Simulation summary

We ran SG4 on the (110) surface of Ca2MgAu [P4/mmm] (7.6 Å film) (remark: doubtful) and found that its density of states within about 0.2 eV of the Fermi level is 0.873 states/eV per atom.
When Sc2SbTe [P4/mmm] is calculated with PET-OMAD-S (machine-learned potential), the energy of formation is -1.1 eV per atom.
Measurements on SnNb2O6 (C2/c) find a volume of 12.87 Å³/atom (diffraction). We ran r2SCAN on foordite tin niobate and found that its volume is 13 Å³ per atom.
We ran r2SCAN on substitutional Nb on the La site in anti-ThCr2Si2-type La2BiO2 (Nb doping level: 10%) and found that its density of states within about 0.4 eV of the Fermi level is 0.283 states/eV per atom.
As measured, undoped ZrSiO4 (phase not stated) has a band gap of 6.5 eV (approximate). We ran DD-RSH-CAM on Pd substituting for Zr in reidite (ZrSiO4) [I41/a] (1 in 4) (remark: doubtful) and found that its calculated widest gap near the Fermi level is 4.009 eV.
When a neutral Zn-site vacancy in Y4ZnGa3 [Pmm2] (32-atom supercell, elemental reference states) is calculated with PET-OMAD-S (machine-learned potential), the defect formation energy is 1.3 eV.
When CoCu2Al4 [R-3m] is calculated with PBEsol, the transverse speed of sound in a polycrystal is 3.415 km/s and the elastic Debye temperature is 478.8 K.
When IrNi5PtAg [I2_12_12_1] is calculated with PBEsol, the energy of formation is 0.1 eV per atom.